Tl$_4$SrI$_6$ (space group P4/mnc, No. 128) by r2SCAN+rVV10 -> bulk modulus B$_0$ 17 GPa
MnP-type RhSb by phonons alone in r2SCAN, at 300 K -> electronic mean free path ℓ at T = 300 K calculated with r²SCAN 7.9 nm
Ti$_2$TaAu (space group Fm$\bar{3}$m, No. 225) by r2SCAN -> total magnetic moment per atom 0.00 μB per atom
Ba$_2$PbBi$_2$ (space group Immm, No. 71) by PBEsol (remark: metallic, and in good metals electrons carry most of the heat) -> Debye sound velocity 1.65 km s⁻¹, highest acoustic velocity v$_{max}$ over all propagation directions 3.04 km s⁻¹, minimum sound velocity over all directions 1.11 km s⁻¹, polycrystalline specific acoustic impedance ρv_L 21.6 MRayl, minimum lattice thermal conductivity at 300 K (Cahill model) 0.28 W/m-K
CaLaMg2 (space group Fm-3m) by PBEsol -> average volume per atom 30.1 Å^3/atom
Y$_3$HgInCl$_{12}$ (space group C2/m, No. 12) by r2SCAN+rVV10 -> average volume per atom 24.9 Å^3/atom
Pb$_3$V$_2$O$_8$ (space group P$\bar{1}$, No. 2) by r2SCAN -> density ρ 7.06 g cm⁻³, E$_{hull}$ (compound itself excluded from the hull) -2 meV atom⁻¹, cohesive energy E$_c$ 5.19 eV per atom
Cs2K8U5O20 (space group C2/m) by r2SCAN -> density ρ 5.41 g cm⁻³, E$_{hull}$ (compound itself excluded from the hull) 8 meV atom⁻¹, cohesive energy E$_c$ 5.48 eV per atom
K$_2$Pb$_2$Si$_2$O$_7$ (space group P$\bar{3}$m1, No. 164) by r2SCAN -> low-frequency dielectric constant 8.5
Tl$_2$Te$_2$Se (space group Pnma, No. 62) by r2SCAN (remark: without LO-TO splitting) -> maximum zone-center phonon frequency (no LO-TO splitting) 196 1/cm
Li3CrF6 (space group R3) by r2SCAN+U -> density ρ 3.20 g cm⁻³, E$_{hull}$ (compound itself excluded from the hull) -11 meV atom⁻¹
CsY2S3 (space group P-3m1) by r2SCAN -> density ρ 4.31 g cm⁻³, E$_{hull}$ (compound itself excluded from the hull) 11 meV atom⁻¹, cohesive energy E$_c$ 5.14 eV per atom, N(E$_F$) 0.24 per eV per atom
YBi$_2$O$_3$Cl$_3$ (space group C2/m, No. 12) by r2SCAN, of the electrons alone, at long wavelengths -> birefringence Δn 0.212, index of refraction (n) 2.191
MnP-type NiSi (space group Pnma) by r2SCAN -> r2SCAN electron-phonon resistivity at 300 K in the lowest-resistivity direction 8.89 μΩ-cm, maximum-to-minimum directional resistivity ratio from the r²SCAN functional 1.08, ρ$_{ph}$(77 K) from Ziman's resistivity formula 1.02 μΩ-cm, temperature coefficient of resistivity (TCR) due to electron-phonon scattering at 300 K, calculated with r2SCAN 0.392 % per K, Drude momentum relaxation time at T = 300 K calculated with r²SCAN 18.0 fs, r2SCAN plasma frequency 5.41 eV [experiment: plasma energy 3.8 eV (Drude fit to optical constants)]
Ca2BrF2 (space group P4/nmm) by optB86b-vdW -> total magnetic moment per atom 0.00 μB per atom
ErSc$_3$O$_6$ (space group Ibca, No. 73) by r2SCAN (remark: without LO-TO splitting) -> maximum zone-center phonon frequency (no LO-TO splitting) 661 1/cm
Tl$_2$CdHfSe$_4$ (space group C2/c, No. 15) by r2SCAN+rVV10 -> density ρ 8.01 g cm⁻³, E$_{hull}$ (compound itself excluded from the hull) 23 meV atom⁻¹, cohesive energy E$_c$ 3.87 eV per atom
orthorhombic perovskite CsSrCl$_3$ by PBE0 -> E$_g$ (PBE0) 7.50 eV
Pd6SnPo2 (space group I4mm) by r2SCAN, from the optical spectrum -> ħω_p (Drude) 3.40 eV
BaSrPd (space group P2$_1$3, No. 198) by r2SCAN+rVV10 -> density ρ 4.83 g cm⁻³, E$_{hull}$ (compound itself excluded from the hull) 41 meV atom⁻¹, cohesive energy E$_c$ 3.26 eV per atom, N(E$_F$) 0.32 per eV per atom
YCuOS (space group P4/nmm) by r2SCAN+rVV10 -> low-frequency dielectric constant 19.0
Sr2Re3O12Cl (space group P-1) by r2SCAN -> average volume per atom 19.4 Å^3/atom
Pb(SCN)Cl (space group P$\bar{1}$, No. 2) by HSE06 -> calculated lowest direct bandgap 3.75 eV
NaAlSi2 (space group I-42d) by r2SCAN -> ΔH$_f$ -0.01 eV per atom